With r2SCAN meta-GGA, we obtain for CaSnO3 (R-3) an energy of formation of -2.52 eV/atom.
Calculations on orthorhombic LuAuOSe (Cmme) with HSE06 hybrid DFT yield an energy of formation of -1.95 eV/atom.
With DFT (PBEsol), we obtain for trigonal LuCuSSe (P3m1) an energy of formation of -1.27 eV/atom.
Calculations on orthorhombic K2Ag4BiAs (Pmm2) with AM05+SOC (remark: doubtful: it includes the strain energy of another functional's geometry) yield an energy of formation of -0.09 eV/atom.
With r2SCAN meta-GGA, we obtain for Ca4PAsBr2 (P2/m) an energy of formation of -1.85 eV/atom.
Calculations on trigonal MgLaAgP2 (P3m1) with r2SCAN meta-GGA yield an energy of formation of -1.05 eV/atom.
With r2SCAN meta-GGA, we obtain for hexagonal AgCuGa2O4 (P-6m2) an energy of formation of -1.47 eV/atom.
Calculations on rhombohedral K2InTlI6 (R3) with DFT (PBEsol) yield an energy of formation of -1.07 eV/atom.
With r2SCAN meta-GGA, we obtain for tetragonal Hf2Au2CuZnAl2 (P-4m2) an energy of formation of -0.36 eV/atom.
Calculations on monoclinic In4N3P (Pm) with PBEsol+D3(BJ) (remark: doubtful: it includes the strain energy of another functional's geometry) yield an energy of formation of 0.03 eV/atom.
Calculations on tetragonal TiMoRu3Co3 (P4mm) with DFT (PBEsol) yield an energy of formation of -0.13 eV/atom.
With AM05, we obtain for BaAgAl2 (R-3m) an energy of formation of -0.18 eV/atom.
Calculations on hexagonal KBeSb (P-6m2) with rSCAN (remark: doubtful: it includes the strain energy of another functional's geometry) yield an energy of formation of -0.36 eV/atom.
With r2SCAN meta-GGA, we obtain for rhombohedral CaGeIn4S8 (R3m) an energy of formation of -0.88 eV/atom.
With r²SCAN+rVV10, we obtain for MoTe2 (P-6m2) an energy of formation of -0.29 eV/atom. Measurements on MoTe2 (P21/m) find a formation enthalpy of -84 kJ/mol, or -0.2902 eV/atom (powder, 298.15 K, quoted from O'Hare and Hope).
Calculations on HfZrAg2 (P4mm) with r2SCAN meta-GGA yield an energy of formation of -0.12 eV/atom.